We ran hybrid DFT (HSE06) on MgAl₂O₄ spinel and found that its compression modulus is 202 GPa. As measured, it has a bulk modulus of 191 GPa (normal spinel, powder).

We ran rev-vdW-DF2 on VMoO5 (P4/n) and found that its volume per atom is 13.6 Å³ per atom. Experiment gives it a volume of 13.30 Å³/atom (diffraction).

When eta-carbide-type Ti₄Ni₂O is calculated with DFT (r2SCAN), the formation enthalpy is -1.15 eV atom⁻¹.

We ran vdW-DF-cx on rhombohedral B₄C and found that its single-crystal elastic constant C33 is 514 GPa, its single-crystal elastic constant C44 is 138 GPa and its single-crystal elastic constant C66 is 186 GPa.

We ran BLYP on FeOCl (Pmmn) (remark: it relaxed far from the starting structure) and found that its formation enthalpy is -1.14 eV atom⁻¹. Measurements on it find a formation enthalpy of -99.1 kcal/mol (298 K).

We ran revTPSS on inverse Heusler Fe₂CoSi and found that its lattice constant a is 5.534 angstrom. Experiment gives it a = 5.64 Å (polycrystal, 295 K, powder X-ray diffraction).

We ran PBE0 on diopside (CaMgSi₂O₆) (C2/c) and found that its volume per atom is 11.1 Å³ per atom. Experiment gives it a volume of 10.98 Å³/atom (diffraction).

We ran rev-vdW-DF2 on zircon-type LuPO₄ and found that its compression modulus is 156 GPa. As measured, LuPO4 (I41/amd) has a bulk modulus of 184 GPa (powder, high-pressure X-ray diffraction).